Simulation summary

crystal & symmetry & system & functional & remark & volume [Å³ per atom] & measured \\
\hline
Ga2 N1 P1 & R3m, rhombohedral & -1.5% (0001) biaxial strain & LDA & - & 14.9 & - \\
C1 O3 Sr1 & R3m, rhombohedral & [0001] axis strained uniaxially by -0.75% & HSE & - & 13.1 & unstrained C1 O3 Sr1 (Pnma): volume 12.76 Å³/atom (diffraction) \\
Pt2 Se7 Te1 Zr2 & P3m1, trigonal & [1$\bar{1}$00] axis strained uniaxially by +0.5% & r2SCAN+D3(BJ) & - & 24.0 & - \\
Hf1 Nb5 & Cmmm, orthorhombic & external pressure of 7.5 GPa & HISS & - & 17.9 & - \\
Cs2SnZn2Te4 & C2/m & - & HSE & - & 36.6 & - \\
Hg1 Mg3 S2 Se2 & Pmm2, orthorhombic & - & GGA-PBEsol & - & 24.9 & - \\
Hf2Pt3Al & R-3m & - & rMS-RPBEl & - & 16.6 & - \\
Ru3 W5 & P4/mmm, tetragonal & - & MACE-MPA-0 (machine-learned potential) & - & 15.1 & - \\
Au2 S1 Se2 Sn1 & Cmc2$_1$, orthorhombic & - & PET-MAD-S 1.6 (machine-learned potential) & doubtful: it relaxed to a cell whose proportions differ from the given one's by over 8% & 29.7 & - \\
As2 Be1 P2 Pb2 Zn1 & P1, triclinic & - & r²SCAN & - & 23.6 & - \\
Au1 Li1 Pd2 Sc2 & Amm2, orthorhombic & - & HSE & - & 17.3 & - \\
Cu1 Li4 & I4/mmm, tetragonal & - & GGA-PBEsol & - & 16.4 & - \\